First-principles data

Q: What does r2SCAN give for Ta3Zr2CN4 (P3m1)?
A: The theoretical energy band gap is 0.00 eV.

Task: estimate the PBEsol+U result for MgZnSe2 (R-3m) (-3.6% biaxial strain in the (10-10) plane, other dimensions held).
Answer: theoretical energy band gap 0.32 eV

Task: estimate the HSE06 result for half-Heusler ScPdSb (F-43m) (+1.5% (001) biaxial strain).
Answer: theoretical energy band gap 0.35 eV
In the lab, unstrained ScPdSb (F-43m) shows a band gap of 0.23 eV.

Q: What does LDA give for Hf2TaReS4Se4 (C2/m)?
A: The theoretical energy band gap is 0.00 eV.

Task: estimate the r²SCAN+rVV10 result for silicon monotelluride (Cmc21).
Answer: theoretical energy band gap 0.64 eV
In the lab, SiTe (amorphous) shows an optical gap of 1.24 eV (mobility edge to mobility edge transition, pump-probe reflectivity).

Task: estimate the WC result for CaIrO3-type magnesium metagermanate.
Answer: theoretical energy band gap 2.96 eV
In experiments on MgGeO3 (Pbca), the optical gap is 5.68 eV (polycrystal, 295 K, diffuse reflectance).

Q: What does PBEsol give for MgLaRhGe2 (I-4m2)?
A: The theoretical energy band gap is 0.00 eV.

Q: What does r²SCAN+rVV10 give for BAl2InN3P (Amm2)?
A: The theoretical energy band gap is 0.57 eV.

Q: What does HSE06 give for K2PtS2 (Immm) (+3% (010) biaxial strain)?
A: The theoretical energy band gap is 2.32 eV.

Q: What does HSE06 give for HfAu2 (I4/mmm) (constrained to the TiAu2 lattice)?
A: The theoretical energy band gap is 0.00 eV.

Task: estimate the LDA (VWN) result for NbRuNiCu (Pmmm).
Answer: theoretical energy band gap 0.00 eV

Task: estimate the PBEsol result for TeS3 (R-3c).
Answer: theoretical energy band gap 0.00 eV

Task: estimate the r2SCAN result for Au4Sn (I-42m).
Answer: theoretical energy band gap 0.00 eV

Task: estimate the vdW-DF-cx result for BaSrSn2N4 (I-4) (+1% uniaxial strain along [110], other dimensions held).
Answer: theoretical energy band gap 1.11 eV

Task: estimate the r²SCAN+rVV10 result for CaCuRuGe2 (I-4m2).
Answer: theoretical energy band gap 0.00 eV

Task: estimate the HSE06 result for magnesium metatitanate (Pm-3m).
Answer: theoretical energy band gap 3.09 eV
Experimentally, MgTiO3 (geikielite, R-3) has a band gap of 3.7 eV.